First-principles data

We ran B3PW91 on monoclinic SnCaSb₂O₈ (C2/m) (constrained to the SrSnSb₂O₈ lattice) and found that its calculated smallest direct gap is 3.350 eV.
We ran RS-DDH on triclinic In₄Rb₄As₃P (P1) (constrained to the K₄In₄As₃P lattice) and found that its calculated smallest direct gap is 1.581 eV.
We ran HSE on trigonal Al₂Ga₄As₃Sb₃ (P3m1) and found that its calculated smallest direct gap is 0.356 eV.
When face-centered cubic Xe is calculated with HSE12, the calculated smallest direct gap is 7.762 eV and the hole mass (harmonic mean over directions) is 1.471 m_e. Experimentally, it has a band gap of 9.3 eV (fcc).
We ran r²SCAN on hexagonal Na₂Se (P6₃/mmc) and found that its calculated smallest direct gap is 1.897 eV.
We ran M06-SX on epsilon-FeSi ([110] axis strained uniaxially by +1.5%) (remark: doubtful: the k-points may have missed a band edge, or a crossing of bands) and found that its calculated smallest direct gap is 2.130 eV. When unstrained FeSi (P213) is measured, the smallest direct gap is 0.08 eV (single crystal, 4.2 K, infrared reflectivity and THz spectroscopy).
When CuCdHgGaTe4 (I-4) is calculated with HSE, the calculated smallest direct gap is 0.913 eV.
We ran AM05 on tetragonal MoPb₂O₅ (I4mm) and found that its calculated smallest direct gap is 2.518 eV.
We ran HSE12+SOC on C4H5BrN2O (P-1) (at 1 GPa) and found that its calculated smallest direct gap is 5.310 eV and its hole mass (harmonic mean over directions) is 2.646 m_e.
We ran LDA on ilmenite TiMgO₃ (-4.5% uniaxial deformation along [0001], cell otherwise fixed) and found that its calculated smallest direct gap is 3.672 eV. Experimentally, unstrained TiMgO3 (geikielite, R-3) has a band gap of 3.7 eV.
When rhombohedral GaTlF₆ (R3̄) is calculated with HSE, the calculated smallest direct gap is 4.958 eV.
When orthorhombic NbTaBa₂O₇ (Amm2) is calculated with HSE, the calculated smallest direct gap is 4.055 eV.